Calculated properties

Calculations on anticotunnite Li2O with rigid-ion Morse (force field) yield a volume of 7.8 Å³/atom. As measured, Li2O (Fm-3m) has a volume of 8.18 Å³/atom (diffraction).